Zr₂PdSi₂ (Immm, No. 71), neutral Pd vacancy, 35-atom cell
functional: DFT-PBEsol
density of states within about 0.4 eV of the Fermi level: 0.632 states/eV per atom

CrB-type YSi(001) surface, 5.7 Å film
functional: DFT (LDA)
remark: doubtful: it includes the strain energy of another functional's geometry
surface energy: 1.6 J/m2

Fe10Si, (100) film, about 10 Å thick, with Ru for the outermost Fe
functional: optPBE-vdW
net magnetic moment: 1.9 μB/atom

YbIr, (110) film, about 12 Å thick, with Co for the outermost Ir
functional: HSE12
density of states within about 0.2 eV of the Fermi level: 0.271 states/eV per atom
spin polarisation near the Fermi level: -2.75 %
largest spin moment on one atom: 1.981 μB

ordered Hf₀.₇₅Zr₀.₂₅N (P6̄m2, No. 187)
functional: DFT-r2SCAN
density of states within about 0.4 eV of the Fermi level: 0.234 states/eV per atom

Ba₂CoB₂O₆(100) surface (C2/m, No. 12), 4.2 Å film
functional: DFT-PBEsol
remark: not the ground state
surface energy: 0.6 J/m2

KTaO3 (C2/c), Ba substituting for K, 1 in 8
functional: DFT-HSE06
lattice constant a: 11.65 Å
lattice constant b: 10.62 Å
lattice constant c: 5.279 Å
mean distance from the doped site to its 5 nearest neighbours: 2.702 Å
change in volume per atom: -0.240 %

IrRu₈ (I4/mmm, No. 139)
functional: optPBE-vdW
remark: doubtful: it includes the strain energy of another functional's geometry
formation energy: 0.1 eV/atom

ordered Al₀.₅Ga₀.₅N (P3m1, No. 156), neutral Ga vacancy (site 2 of 2), 32-atom cell
functional: DFT-PBEsol
remark: doubtful: the moment doesn't fit the electron count, so bands are partly filled on this k-mesh
computed widest gap near the Fermi level: 1.901 eV
computed gap between filled and empty levels: 0.000 eV

Li2PbGeSe4 (I-42m), (100) surface, 6.8 Å film
functional: WC
remark: doubtful: it includes the strain energy of another functional's geometry
surface energy: 0.4 J/m2

La₄N₂O₃ (C2/m, No. 12), neutral O vacancy (6-fold site), 45-atom cell
functional: vdW-DF
net spin moment of the cell: 0.000 μB
largest spin moment on one atom: 0.000 μB

Ba₂MgSO₆ (Fm3̄m, No. 225)
functional: PET-MAD-S 1.6+D3(BJ) (machine-learned potential)
volume: 12 Å³/atom

Ta7Ir (Pm-3), neutral Ta-on-Ir antisite, 32-atom cell, Ir-rich
functional: DFT-HSE06
remark: doubtful: it includes the strain energy of another functional's geometry
formation energy: 3.0 eV

Ba2PbF6 (Immm)
functional: r²SCAN+SOC
remark: doubtful: it includes the strain energy of another functional's geometry
formation energy: -3.6 eV/atom

MgCrF₆ (P312, No. 149)
functional: DFT-PBEsol
density of states within about 0.2 eV of the Fermi level: 0.839 states/eV per atom
spin polarisation near the Fermi level: 100 %
shear modulus (Hill average): 37.31 GPa
Young's modulus (Hill average): 92.56 GPa
elastic constant C11: 92.71 GPa
elastic constant C12: 34.22 GPa

Nb3Au2 (I4/mmm), Ga substituting for Au, 1 in 10
functional: optB88-vdW
density of states within about 0.4 eV of the Fermi level: 0.622 states/eV per atom

Zn₂NBr(100) surface (Pna2₁, No. 33), 12.4 Å film
functional: vdW-DF-cx
electron affinity: 4.0 eV

demicheleite-(I) (BiSI) (Pnma, No. 62), neutral S self-interstitial, 24-atom cell, from the pure elements
functional: DFT (LDA)
formation energy: 1.2 eV

ordered YTe₀.₅S₀.₅(112̄0) surface (R3m, No. 160), 5.9 Å film
functional: WC
density of states within about 0.2 eV of the Fermi level: 0.658 states/eV per atom

Sr₂HfS₄(100) surface (Pbam, No. 55), 10.9 Å film
functional: rev-vdW-DF2
remark: doubtful: it includes the strain energy of another functional's geometry
surface energy: 1.0 J/m2

Hg2CuTi-type Mn₂CoGa(110) surface, 4.0 Å film
functional: DFT-r2SCAN
remark: doubtful: the reference from which the result counts may be unsound
surface energy: 1.5 J/m2

NaAcPb2S4 (I4/mmm), (100) surface, 14.8 Å film
functional: DFT-r2SCAN
electron affinity: 3.0 eV

CeMo₂CSi₂ (P4/mmm, No. 123), neutral Ce vacancy, 24-atom cell, from the pure elements
functional: DFT-PBEsol
formation energy: 5.1 eV

Y₄Rh₃Au (P4/mmm, No. 123), neutral Au vacancy, 32-atom cell, from the pure elements
functional: DFT-HSE06
remark: doubtful: it includes the strain energy of another functional's geometry
formation energy: 1.9 eV

La₂PtSn₂(010) surface (C2/m, No. 12), 9.3 Å film
functional: r²SCAN+rVV10
remark: doubtful: it includes the strain energy of another functional's geometry
surface energy: 1.4 J/m2

Heusler Rh₂NiSn(110) surface, 4.3 Å film
functional: PBEsol+DMFT
largest lasting moment of a d shell in the paramagnet: 0.546 μB
largest instantaneous moment of a d shell: 1.203 μB
mass enhancement of the quasiparticles: 1.851

V₇Mo₂(100) surface (C2/m, No. 12), 17.9 Å film
functional: HISS
remark: doubtful: it includes the strain energy of another functional's geometry
surface energy: 3.0 J/m2

MgMoO₄ (P4/nbm, No. 125)
functional: MACE-MPA-0+D3(BJ) (machine-learned potential)
volume: 11 Å³/atom
experiment: MgMoO4 (C2/m): volume = 13.23 Å³/atom (293 K, diffraction)

Zr₃RuZn₂ (P4/mmm, No. 123)
functional: DFT-PBEsol
computed band gap: 0.0 eV

ordered Tl₂Zn₀.₅Hg₀.₅SnS₄ (P2, No. 3)
functional: DFT-HSE06
volume: 29 Å³/atom

LaRh2Si2N (I4/mmm)
functional: DFT-r2SCAN
density of states within about 0.4 eV of the Fermi level: 0.370 states/eV per atom

Cu₃AsS₄ (P4̄3m, No. 215), Sn incorporated on the Cu sublattice, 1 in 12
functional: r²SCAN+SOC
density of states within about 0.4 eV of the Fermi level: 0.385 states/eV per atom